[HSE] tetragonal ordered Ca3Sn0.5Si0.5O (P4/mmm), -1.2% equibiaxial strain in (110): calculated direct band gap = 0.313 eV
[PBEsol+DMFT] triclinic Pd2CoSb8 (P-1): maximum PM-phase persistent d-shell moment = 0.075 μB, highest instantaneous on-site magnetic moment of the d electrons = 1.315 μB, m*/m_band = 1.051
[GGA-PBEsol] MoAu3Te4 (P-43m), on the lattice of MoCu3Te4: mean NN distance = 2.636 Å, average Au-site bond length (4 nearest neighbors) = 2.613 Å
[HSE] Mg2HfZrN4 (P2/m): volume per atom = 11 Å³/atom
[HSE] AlBiTe (Pnma), on the lattice of InBiTe: calculated direct band gap = 1.118 eV
[mBEEF] RbKCdO2 (I4mm), -1.5% biaxial strain in the (001) plane: volume per atom = 23 Å³/atom
[HSEsol] monoclinic Al4CuPt2 (C2/m): calculated bandgap = 0.0 eV
[MACE-MPA-0 (machine-learned potential)] monoclinic HgLi2SiS3Se (Cm) (remark: without LO-TO splitting): highest Γ-point phonon frequency = 485 1/cm
[HSE] TaWAs2 (Imm2): calculated bandgap = 0.0 eV
[r²SCAN] lakargiite (ZrCaO3), +2.4% equibiaxial strain in (010): energy difference ΔE with respect to the unstrained lattice = 15.34 meV per atom, mean in-plane stress σ_∥ (positive = tensile) = 7.918 GPa
[HSE] tetragonal AuZrMg (P4/nmm): lowest zone-centre optic mode frequency (negative when imaginary) = 59.80 1/cm
[BEEF-vdW] triclinic C6H12Cl2HgN4S3 (P-1) (remark: doubtful: it includes the strain energy of another functional's geometry): formation energy = -0.1 eV per atom
[SevenNet-l3i5+D3(BJ) (machine-learned potential)] Li2N2C2SO (Pm): incompressibility = 22 GPa
[r²SCAN+SOC] orthorhombic Pt5Rh (Cmmm): formation energy = 0.0 eV per atom
[r²SCAN] tetragonal CdAgCsS2 (I-4m2): hole conductivity effective mass (directional harmonic mean) = 0.769 m0, 50th-percentile optical transition energy = 6.266 eV
[HISS] orthorhombic C13H9NSe (P212121), under an applied pressure of 1 GPa: calculated direct band gap = 3.376 eV
[TASK] triclinic C14H14N4O4 (P-1), under an applied pressure of 1 GPa: calculated bandgap = 1.9 eV
[PET-OMat-S (machine-learned potential)] Pb2SnZnS4 (Pm): volume per atom = 29 Å³/atom
[GGA-PBEsol] Pb2AlTaO6 (P4/mmm): calculated direct band gap = 1.415 eV
[PET-OMat-S (machine-learned potential)] scheelite-type CaMoO4 (I41/a), +4.5% shear strain between [110] and [001]: energy difference ΔE with respect to the unstrained lattice = 2.437 meV per atom, τ = 1.323 GPa
[HSE] cubic ZrPt3O (Pm-3m): formation energy = -0.1 eV per atom
[GAM] orthorhombic Pt3Ag4 (Imm2): density of electronic states g(E) within roughly 0.2 eV on either side of the Fermi level = 0.559 states/eV per atom
[AM05] Ni2In-type SrF2, under an applied pressure of 12 GPa: lowest photon energy hν with α ≥ 10 μm⁻¹ = 7.804 eV, optical reflectivity at a wavelength of 589 nm = 6.086 %, real refractive index (589 nm) = 1.655, extinction coefficient k at 589 nm = 0.000, real refractive index (193 nm) = 1.827, extinction coefficient k at 193 nm = 0.000; vs lab value: SrF2 (Fm-3m) at ambient pressure: refractive index = 1.442 (at 589 nm, 298 K)
[GGA-PBEsol] MnPtNiGa (F-43m) (remark: without LO-TO splitting): highest Γ-point phonon frequency = 232 1/cm
[optB88-vdW] tetragonal C2HgN2 (I-42d), [110], [001] shear strain component = +1.5%: electron effective mass = 1.39 m0
[HSE] In3Ga2P4As (I-4m2): volume per atom = 24 Å³/atom
[HSE03] Hf2Zr2S7Se (P3m1): calculated bandgap = 1.0 eV
[rev-vdW-DF2] monoclinic PdSiSe3 (C2/m): volume per atom = 24 Å³/atom
[PET-OMat-S (machine-learned potential)] MnCo4Al2Ga (Pmmm) (remark: without LO-TO splitting): highest Γ-point phonon frequency = 353 1/cm
[GW (G₀W₀@PBE)] monoclinic SnSc2ZnN4 (Pm): calculated bandgap = 1.6 eV
[r²SCAN] A15 AuV3: volume per atom = 14 Å³/atom; vs lab value: AuV3 (Pm-3m): volume = 15.57 Å³/atom (diffraction)
[rVV10] monoclinic SiSTe (P2/m): density of electronic states g(E) within roughly 0.2 eV on either side of the Fermi level = 0.217 states/eV per atom